Computed values

At the r²SCAN0 level, NaPt2S3 (R-3m) shows a theoretical minimum direct band gap of 2.803 eV.
According to r²SCAN+D3(BJ), BiSAt (P21/m) has a theoretical minimum direct band gap of 1.762 eV.
At the DFT (LDA) level, Ge3SeTe2 (P3m1) shows a theoretical minimum direct band gap of 0.480 eV.
At the HISS level, Mg2ZrO4 (Imma) shows a theoretical minimum direct band gap of 6.382 eV.
At the r²SCAN0 level, Na2SnZrS4 (P2/m) shows a theoretical minimum direct band gap of 1.209 eV.
At the mTASK level, CaF2 (Fm-3m) (-1.5% uniaxial strain along [110]) shows a theoretical minimum direct band gap of 11.29 eV. Experimentally, unstrained CaF2 (Fm-3m) has a smallest direct gap of 12.1 eV (far-UV reflectance).
At the DFT-HSE06 level, ordered Cd0.5Zn0.5Te (Pmc21) shows a theoretical minimum direct band gap of 1.817 eV.
According to MS-PBEl, MoWSe2Te2 (P3m1) has a theoretical minimum direct band gap of 1.137 eV.